## IrCu3Al8 in C222, -3% biaxial strain in the (010) plane
PBE results
remark: doubtful
elastic strain energy: 19.91 meV/atom

## InGaAs2 in P3m1
PET-OMat-S+D3(BJ) (machine-learned potential) results
atomic volume: 25.8 Å³/atom

## rhombohedral Cd2SeTe in #160
PBEsol results
atomic volume: 30.9 Å³/atom

## monoclinic Cu2GeO2 in #15
PBE results
Debye temperature Θ_D from the average sound velocity: 295.6 K

## monoclinic ZnNSe3 in #12
PBE+D3(BJ) results
remark: doubtful
formation energy from the elements: 0.26 eV atom⁻¹

## half-Heusler SnAuHo, biaxially strained by +3% in the (001) plane
WC results
average DOS within approximately ±0.2 eV of the Fermi level: 6.138 states/eV per atom
average Fermi velocity: 0.329 10⁵ m/s
DOS spin polarization near E_F: -95.49 %
largest atomic spin magnetic moment: 3.629 Bohr magnetons

## hexagonal Ag2Ba2CSe in #187, at a pressure of 1.5 GPa
PBEsol results
unit-cell edge length a: 4.329 Å
cell parameter along the c axis: 8.746 Å
density ρ: 6.801 g/cc
mean NN distance: 2.703 Å
distance from carbon to the closest atom in its first coordination shell: 2.499 Å
longest C–X distance (X = first-shell neighbor): 2.499 Å

## orthorhombic TaPb2YO6 in #25
r2SCAN results
atomic volume: 15.6 Å³/atom

## tetragonal NbW7 in #115, ε_[100] = +1.6%, uniaxial
LAK results
remark: doubtful
average DOS within approximately ±0.2 eV of the Fermi level: 0.462 states/eV per atom

## monoclinic Zn3MgS4 in #6, ε_[010] = -1.2%, uniaxial
PBEsol results
elastic strain energy: 0.820 meV/atom
axial stress under uniaxial loading (tensile positive): -1.005 GPa

## hexagonal Rb3Sb in P63/mmc, -3% uniaxial strain along [1-100]
PBEsol results
unit-cell edge length a: 6.171 Å
cell parameter along the c axis: 11.17 Å
density ρ: 3.338 g/cc
mean NN distance: 3.636 Å
distance from rubidium to the closest atom in its first coordination shell: 3.563 Å
longest Rb–X distance (X = first-shell neighbor): 4.126 Å
lab value: unstrained Rb3Sb (P63/mmc): a = 6.28, c = 11.18 Å (powder, X-ray diffraction); unstrained Rb3Sb (cubic): density = 3.64 g/cm³ (X-ray density)

## LaVO3 in Pm-3m
PBEsol results
remark: not the ground state
atomic volume: 11.3 Å³/atom
lab value: volume = 11.96 Å³/atom (diffraction)

## rhombohedral TiBi2MgO6 in #148, biaxially strained by -3% in the (0001) plane
B3LYP results
theoretical smallest direct gap: 4.079 eV

## KAgSeO6 in P312, at 12 GPa
PBE results
atomic volume: 12.7 Å³/atom

## In2PAs in R3m, +2.4% biaxial strain in the (11-20) plane, other dimensions held
PBE results
average in-plane stress (tensile positive): 2.740 GPa

## trigonal Ge5Si in #156, at a pressure of 1 GPa
PBE results
atomic volume: 23.1 Å³/atom

## orthorhombic VWNb2O8 in #35, biaxially strained by -1.5% in the (001) plane
r2SCAN results
theoretical energy gap: 0.00 eV

## YCd3 in Fm-3m
PBEsol results
remark: without LO-TO splitting
highest-frequency Γ mode without LO–TO splitting: 161 cm⁻¹

## cubic perovskite FeRbF3
LDA (VWN) results
remark: not the ground state
magnetization M: 0.00 μ_B/atom
lab value: FeRbF3 (phase not stated): saturation moment per atom = 0.103 μB (1.46 K, weak spontaneous moment)

## monoclinic CrPdO2 in #12, ε_[010] = +3%, uniaxial
HSE03 results
theoretical energy gap: 0.00 eV
lab value: unstrained CrPdO2 (R-3m): band gap = 0 eV (a metal, no gap)

## monoclinic Nb4TiZrN6 in #5, biaxially strained by +1.6% in the (001) plane
r2SCAN results
average DOS within approximately ±0.4 eV of the Fermi level: 0.374 states/eV per atom
elastic strain energy: 7.400 meV/atom
average in-plane stress (tensile positive): 6.836 GPa

## beta-gallium(II) sulfide
PBE+D3(BJ) results
formation energy from the elements: -0.74 eV atom⁻¹
lab value: formation enthalpy = -210 kJ/mol (298 K)

## monoclinic AlInS3 in #8, uniaxial ε_[010] = -3%, ε_⊥ = 0
PBE+D3(BJ) results
mean NN distance: 2.394 Å
distance from indium to the closest atom in its first coordination shell: 2.453 Å
longest In–X distance (X = first-shell neighbor): 2.667 Å

## ZrNb2N3 in Immm
PBEsol results
atomic volume: 10.9 Å³/atom

## trigonal SnPBr in #156, at a pressure of 1 GPa
r2SCAN+rVV10 results
atomic volume: 25.9 Å³/atom

## GaVS2Se2 in P2/m, +3.6% shear strain between [010] and [100]
PBE+D3(BJ) results
magnetization M: 0.06 μ_B/atom

## defect chalcopyrite mercury thiogallate, ε_[001] = -1%, uniaxial
PBE results
elastic strain energy: 0.259 meV/atom
axial stress under uniaxial loading (tensile positive): -0.308 GPa

## CoNiSnSi in P4mm
LDA results
density ρ: 8.282 g/cc
mean NN distance: 2.338 Å
unit-cell edge length a: 3.209 Å
⟨d_NN⟩ (Sn site, 6-fold coordination): 2.533 Å

## tetragonal CrHf4N5 in #87, biaxially strained by -3% in the (001) plane
MS2 results
remark: doubtful: the run may have ended in a false, metastable or unconverged electronic or spin state
average DOS within approximately ±0.2 eV of the Fermi level: 0.314 states/eV per atom
DOS spin polarization near E_F: 3.23 %
largest atomic spin magnetic moment: 1.606 Bohr magnetons

## ZnCdHgSe3 in P3m1
r2SCAN results
Debye temperature Θ_D from the average sound velocity: 185.7 K

## trigonal titanium dioxide in #152, ε_[11-20] = +1%, uniaxial
AM05 results
remark: doubtful
reciprocal of the direction-averaged inverse hole effective mass: 1.658 m_e
lab value: unstrained TiO2 (anatase, I41/amd): hole mass = 0.8 m_e (298 K)

## cubic NbSrO3, biaxially strained by -2.4% in the (001) plane
WC results
remark: doubtful: it includes the strain energy of another functional's geometry
elastic strain energy: 3.563 meV/atom